{"formula": "monoclinic Ca3C3S", "sg": "#8", "xc": "r²SCAN", "volume [Å³ per atom]": 17.5}
{"formula": "β-manganese dioxide", "xc": "r2SCAN+U", "volume [Å³ per atom]": 9.2, "experiment": "volume 9.26 Å³/atom (diffraction)"}
{"formula": "RbGe3NbO9", "sg": "P-6c2", "xc": "r²SCAN", "volume [Å³ per atom]": 15.8, "experiment": "volume 15.52 Å³/atom (diffraction)"}
{"formula": "orthorhombic potassium sodium aluminum arsenide (K2NaAlAs2)", "sg": "#72", "xc": "r2SCAN+rVV10", "volume [Å³ per atom]": 26.6}
{"formula": "TeO2", "sg": "Fdd2", "xc": "r²SCAN", "volume [Å³ per atom]": 16.0, "experiment": "TeO2 (P41212): volume 14.70 Å³/atom (diffraction)"}
{"formula": "orthorhombic SrBiO2Cl", "sg": "#63", "xc": "r²SCAN", "volume [Å³ per atom]": 20.1}
{"formula": "Na14Mn2O9", "sg": "P-3", "xc": "r2SCAN+U", "volume [Å³ per atom]": 14.1, "experiment": "volume 14.41 Å³/atom (diffraction)"}
{"formula": "rhombohedral bismuth scandate", "sg": "#161", "xc": "r²SCAN", "volume [Å³ per atom]": 13.8, "experiment": "BiScO3 (C2): volume 13.73 Å³/atom (diffraction)"}